First-principles data

MgPd2Ag [Fm-3m] | DFT (PBEsol) | calculated band-gap energy: 0.0 eV
AsB5P3Sb [No. 160] | WC (remark: doubtful: the gap is so narrow that the bands may be crossed or inverted) | calculated band-gap energy: 0.1 eV
TiSe2 (titanium(IV) selenide) [No. 14] | HSE06 hybrid DFT | calculated band-gap energy: 0.5 eV; vs experimental value: TiSe2 (P-3m1): band gap 0.07 eV
Ba5O18PbSr2Ta4 [No. 174] | HSE06 hybrid DFT | calculated band-gap energy: 4.8 eV
Al4As3Ga2Sb3 [No. 25] | DD-RSH-CAM | calculated band-gap energy: 1.3 eV
epsilon-tricobalt nitride, -1.5% biaxial strain in the (11-20) plane | AM05 | calculated band-gap energy: 0.0 eV
Mo2NiRu3 [No. 187], +2.25% shear strain between [11-20] and [1-100] | HISS | calculated band-gap energy: 0.0 eV
Sr2CaZn3 [P4/mmm] | HSE06 hybrid DFT | calculated band-gap energy: 0.0 eV
AlMo2Rh [No. 65], on the lattice of Mo2IrRh | MS-PBEl | calculated band-gap energy: 0.0 eV
Ca3F8Pb [No. 221], +1.6% biaxial strain in the (001) plane, other dimensions held | B3PW91 | calculated band-gap energy: 6.8 eV
AlLuO6Y2 [No. 148], -1% biaxial strain in the (10-10) plane | r²SCAN0+SOC | calculated band-gap energy: 7.0 eV
BiS2Se2Tl2Y [No. 10] | GW (G0W0 from PBEsol) | calculated band-gap energy: 1.1 eV
AlMgSc2 [No. 225] | r2SCAN meta-GGA | calculated band-gap energy: 0.0 eV
KO2Sc [No. 194], on the lattice of KLuO2 | HISS+SOC | calculated band-gap energy: 6.2 eV
InKSe4Zn2 [No. 23] | r2SCAN meta-GGA | calculated band-gap energy: 2.0 eV
CaI4Li2 [No. 12] | HSE06 hybrid DFT | calculated band-gap energy: 5.2 eV
B1 lanthanum monophosphide | HSE06 hybrid DFT | calculated band-gap energy: 0.2 eV
Hf4ZrS9Te [P3m1] | HSE06+D3(BJ) | calculated band-gap energy: 0.0 eV
BGa4Sb5 [No. 44] | LAK | calculated band-gap energy: 0.5 eV
MgS2Zn [No. 122], +2% uniaxial strain along [110] | HSE06 hybrid DFT | calculated band-gap energy: 3.8 eV
BaCaBiBr [R-3m] | DSH | calculated band-gap energy: 2.8 eV
Mg4STe3 [No. 8] | WC | calculated band-gap energy: 1.8 eV
Pb2Si3Sn3 [No. 38], at 3 GPa | r²SCAN+rVV10+SOC | calculated band-gap energy: 0.0 eV
rocksalt hafnium mononitride, +5.4% shear strain between [110] and [001] | LAK | calculated band-gap energy: 0.0 eV; vs experimental value: unstrained HfN (Fm-3m): band gap 0 eV (a metal, no gap)
Hf3O8Sr2 [No. 12], at 3 GPa | GW (G0W0 from HSE06) | calculated band-gap energy: 6.7 eV
AlPtZr [No. 189] | HSE12s | calculated band-gap energy: 0.0 eV
zinc-blende ZnSe [F-43m], -0.5% uniaxial strain along [110] | HSE06 hybrid DFT | calculated band-gap energy: 2.4 eV; vs experimental value: unstrained ZnSe (F-43m): band gap 2.6 eV (0 K)
Pb2S3 [No. 166] | HSE06 hybrid DFT | calculated band-gap energy: 0.0 eV
AlGaIn3N5 [No. 160], +3% biaxial strain in the (10-10) plane, other dimensions held | B3LYP | calculated band-gap energy: 1.2 eV
Cd3Se2Sn3Te4 [No. 12], on the lattice of Pb3Sn3Se2Te4 | HISS (remark: doubtful) | calculated band-gap energy: 0.4 eV
Ag2GeTe4Zn [No. 82], +2.4% shear strain between [100] and [001] | MS1 | calculated band-gap energy: 0.2 eV
BrI2Lu [No. 11], -1.5% biaxial strain in the (010) plane | HSE06+D3(BJ) | calculated band-gap energy: 3.3 eV